Crystal & Space group & Case & Method & Result & observed \\
\hline
Sn4GeSiC2 & Pm & at 2 GPa & r2SCAN & lattice constant a 6.408 Å; cell length b 3.874 Å; c 7.010 Å; density ρ 5.721 g/cm^3; ⟨dNN⟩ 2.120 Å; minimum distance from Sn to its nearest neighbors 2.228 Å & - \\
wurtzite-stannite Cu2HgGeS4 & Pmn21 & +1.5% biaxial strain in the (010) plane & HSE06 & lattice constant a 7.848 Å; cell length b 6.506 Å; c 6.432 Å; density ρ 5.344 g/cm^3; ⟨dNN⟩ 2.305 Å; minimum distance from Ge to its nearest neighbors 2.238 Å & Cu2HgGeS4 (Pmn21): a = 7.688, b = 6.556, c = 6.314 Å (X-ray powder diffraction, on the paper's own axes); unstrained Cu2HgGeS4 (wurtz-stannite, Pmn21): density 5.526 g/cm³ (300 K, X-ray) \\
CClF3 & Cmc21 & - & HSE06+D3 & lattice constant a 7.277 Å; cell length b 9.699 Å; c 4.783 Å; density ρ 2.055 g/cm^3; ⟨dNN⟩ 1.414 Å; minimum distance from F to its nearest neighbors 1.333 Å & - \\
C4H6O2 & P2_1/c & at 1.5 GPa & HSE06+D3 & lattice constant a 7.882 Å; cell length b 9.882 Å; c 9.703 Å; density ρ 1.518 g/cm^3; ⟨dNN⟩ 1.129 Å; minimum distance from C to its nearest neighbors 1.084 Å & C4H6O2 (P21/c): a = 3.806, b = 10.484, c = 11.629 Å (single crystal, 123 K, single-crystal X-ray diffraction, on the paper's own axes) \\
spinel cobalt ferrite & Fd-3m & - & r2SCAN & lattice constant a 8.442 Å; density ρ 5.180 g/cm^3; ⟨dNN⟩ 1.983 Å; minimum distance from Fe to its nearest neighbors 2.036 Å; maximum first-shell bond length around iron 2.036 Å & a = 8.38 Å (spinel, 293 K), density 5.3 g/cm³ (spinel) \\
TiVRh & P2/c & at 20 GPa & r2SCAN & lattice constant a 5.922 Å; cell length b 5.957 Å; c 9.426 Å; density ρ 8.506 g/cm^3; ⟨dNN⟩ 2.485 Å; minimum distance from Ti to its nearest neighbors 2.490 Å & - \\
ordered Mg0.25Cd0.75Se & C2/m & +2% uniaxial strain along [100] & HSE06 & lattice constant a 13.48 Å; cell length b 3.962 Å; c 6.871 Å; density ρ 6.229 g/cm^3; ⟨dNN⟩ 2.796 Å; minimum distance from Cd to its nearest neighbors 2.816 Å & - \\
IrPt2CoAl4 & Cmmm & - & r2SCAN & lattice constant a 6.725 Å; cell length b 8.014 Å; c 3.989 Å; density ρ 11.57 g/cm^3; ⟨dNN⟩ 2.581 Å & - \\
La2Ru2CPb2 & C2/m & - & r2SCAN & lattice constant a 12.03 Å; cell length b 4.375 Å; c 7.729 Å; density ρ 9.296 g/cm^3; ⟨dNN⟩ 2.385 Å; conventional unit cell angle β 127.3 ° & - \\
In2Al4P3Sb3 & P3m1 & -3% biaxial strain in the (0001) plane & r2SCAN & lattice constant a 4.083 Å; c 21.05 Å; density ρ 4.347 g/cm^3; ⟨dNN⟩ 2.477 Å; minimum distance from Al to its nearest neighbors 2.353 Å; maximum first-shell bond length around aluminum 2.659 Å & - \\
SnPtS4 & P-4m2 & +3% uniaxial strain along [001] & HSE06 & lattice constant a 7.160 Å; c 10.39 Å; density ρ 5.511 g/cm^3; ⟨dNN⟩ 2.438 Å; minimum distance from Pt to its nearest neighbors 2.380 Å; maximum first-shell bond length around platinum 2.387 Å & - \\
Cs2UCl6 & P-3m1 & - & PBEsol & lattice constant a 7.423 Å; c 6.031 Å; density ρ 4.134 g/cm^3; ⟨dNN⟩ 2.840 Å & a = 7.504, c = 6.054 Å (diffraction), density 4.04 g/cm³ (x-rays) \\
InGa3Al4N8 & P3m1 & +0.75% uniaxial strain along [0001] & HSE06 & lattice constant a 3.174 Å; c 20.88 Å; density ρ 4.958 g/cm^3; ⟨dNN⟩ 1.919 Å; minimum distance from Al to its nearest neighbors 1.874 Å; maximum first-shell bond length around aluminum 1.923 Å & - \\
Y3SiN & Cmcm & -1% biaxial strain in the (001) plane & r2SCAN & lattice constant a 3.680 Å; cell length b 12.07 Å; c 9.328 Å; density ρ 4.952 g/cm^3; ⟨dNN⟩ 2.537 Å; minimum distance from Y to its nearest neighbors 2.433 Å & - \\
C10H8 & P21/c & at 1.5 GPa & r2SCAN+D3(BJ) & lattice constant a 7.462 Å; cell length b 5.716 Å; c 7.642 Å; density ρ 1.419 g/cm^3; ⟨dNN⟩ 1.118 Å; minimum distance from H to its nearest neighbors 1.081 Å & C10H8 (P21/c): a = 5.708, b = 9.068, c = 14.421 Å (single crystal, 173 K, single-crystal X-ray diffraction, on the paper's own axes) \\
LaCoO3 (lanthanum cobaltite) & R-3c & - & r2SCAN & lattice constant a 5.428 Å; c 12.96 Å; density ρ 7.405 g/cm^3; ⟨dNN⟩ 2.024 Å; minimum distance from Co to its nearest neighbors 1.928 Å; maximum first-shell bond length around cobalt 1.928 Å & a = 5.445, c = 13.092 Å (rhombohedral perovskite (hexagonal axes), ceramic, X-ray diffraction), density 7.3 g/cm³ (perovskite, from unit-cell volume) \\
InGa5Al2P2As6 & Fmm2 & -1.5% biaxial strain in the (001) plane & r2SCAN & lattice constant a 7.901 Å; cell length b 7.902 Å; c 22.98 Å; density ρ 4.764 g/cm^3; ⟨dNN⟩ 2.426 Å; minimum distance from Ga to its nearest neighbors 2.391 Å & - \\
WAl4 & I4/m & - & r2SCAN & lattice constant a 6.524 Å; c 3.548 Å; density ρ 6.417 g/cm^3; ⟨dNN⟩ 2.652 Å & WAl4 (Cm): density 6.04 g/cm³ (X-ray) \\
Ag6AsPSe8 & Pm & - & r2SCAN & lattice constant a 6.711 Å; cell length b 8.015 Å; c 7.379 Å; density ρ 5.794 g/cm^3; ⟨dNN⟩ 2.412 Å; conventional unit cell angle β 90.01 ° & - \\
Al7Sb5As2 & R3m & at 4.5 GPa & HSE06 & lattice constant a 4.171 Å; c 71.70 Å; density ρ 4.369 g/cm^3; ⟨dNN⟩ 2.530 Å; minimum distance from Sb to its nearest neighbors 2.582 Å; maximum first-shell bond length around antimony 2.610 Å & - \\
C23H12F3NO6S4 & P-1 & - & rVV10 & lattice constant a 7.918 Å; cell length b 7.946 Å; c 18.22 Å; density ρ 1.778 g/cm^3; ⟨dNN⟩ 1.266 Å & a = 7.927, b = 8.443, c = 18.761 Å (single crystal, 300 K, single-crystal X-ray diffraction, on the paper's own axes) \\
C2H7N3O2 & P-1 & at 1 GPa & HSE06+D3 & lattice constant a 4.191 Å; cell length b 6.228 Å; c 8.362 Å; density ρ 1.671 g/cm^3; ⟨dNN⟩ 1.124 Å; minimum distance from N to its nearest neighbors 1.029 Å & C2H7N3O2 (P-1): a = 4.345, b = 6.295, c = 8.543 Å (single crystal, 293 K, single-crystal X-ray diffraction, on the paper's own axes) \\
MnFe4Pd2Ni & P4/mmm & - & r2SCAN & lattice constant a 2.669 Å; c 14.60 Å; density ρ 8.778 g/cm^3; ⟨dNN⟩ 2.602 Å; minimum distance from Ni to its nearest neighbors 2.513 Å; maximum first-shell bond length around nickel 2.669 Å & - \\
BaTiPb2O6 & P4mm & - & HSE06 & lattice constant a 3.973 Å; c 9.298 Å; density ρ 7.869 g/cm^3; ⟨dNN⟩ 2.105 Å & - \\